CaMg3Bi3 (space group R-3) was studied in r2SCAN+rVV10, where its mean atomic volume equals 31 Å^3/atom.
NaMnInCl6 (space group P42nm) was studied in r2SCAN+U+rVV10, where its mean atomic volume equals 24 Å^3/atom.
TbWN3 (space group P21/m, No. 11) was studied in r2SCAN, where its mean atomic volume equals 16 Å^3/atom.
Within r2SCAN, K4CaUSi4O14 (space group P-4n2, No. 118) is found to have a mean atomic volume of 15 Å^3/atom.
CsCrGe2Cl8 (space group P-3, No. 147) was studied in r2SCAN+U+rVV10, where its mean atomic volume equals 27 Å^3/atom.
Tl3Hg2ZnF9 (space group P-3m1) was studied in r2SCAN, where its mean atomic volume equals 17 Å^3/atom.
Within r2SCAN, FeCoP2 (space group Pmn21, No. 31) is found to have a mean atomic volume of 11 Å^3/atom.
Cs2TcIBr5 (space group I4mm) was studied in r2SCAN+rVV10, where its mean atomic volume equals 35 Å^3/atom.
K3Mn(CO3)(PO4) (space group P21/m) was studied in r2SCAN+U, where its mean atomic volume equals 14 Å^3/atom.
Within r2SCAN, Zr4Zn2S (space group C2/m, No. 12) is found to have a mean atomic volume of 19 Å^3/atom.
Within r2SCAN+rVV10, C12H14CaN4O8 (space group C2/c, No. 15) is found to have a mean atomic volume of 10 Å^3/atom.
Within r2SCAN, Mo2Cr4Ge3C3 (space group C2/c) is found to have a mean atomic volume of 12 Å^3/atom.
Within r2SCAN, La2Pt8Si (space group Amm2, No. 38) is found to have a mean atomic volume of 19 Å^3/atom.
Within r2SCAN, LaSc3Ni8 (space group P3m1) is found to have a mean atomic volume of 14 Å^3/atom.
Cs2La2TeS3 (space group P3m1) was studied in r2SCAN+rVV10, where its mean atomic volume equals 35 Å^3/atom.
Within r2SCAN, Hf3Ni2CuAl3 (space group P-62m) is found to have a mean atomic volume of 16 Å^3/atom.
Within r2SCAN+rVV10, GdI3·9H2O (space group Pmmn, No. 59) is found to have a mean atomic volume of 13 Å^3/atom. As measured, it has a volume of 13.04 Å³/atom (diffraction).
Pd8Bi2As (space group P4/mmm, No. 123) was studied in r2SCAN, where its mean atomic volume equals 17 Å^3/atom.
Within r2SCAN+rVV10, C16H13Cl3N2O3S (space group P-1, No. 2) is found to have a mean atomic volume of 11 Å^3/atom.
Within r2SCAN+rVV10, C11H9ClN2O2 (space group P-1) is found to have a mean atomic volume of 10 Å^3/atom.
MnCoZn2 (space group I4/mmm, No. 139) was studied in r2SCAN, where its mean atomic volume equals 13 Å^3/atom.
Sc6Mg5Sn (space group Cmmm, No. 65) was studied in r2SCAN, where its mean atomic volume equals 23 Å^3/atom.
Within r2SCAN, LaRhGe (space group I41md) is found to have a mean atomic volume of 23 Å^3/atom.
Within r2SCAN+rVV10, KHg2Cl5 (space group Cmcm, No. 63) is found to have a mean atomic volume of 31 Å^3/atom.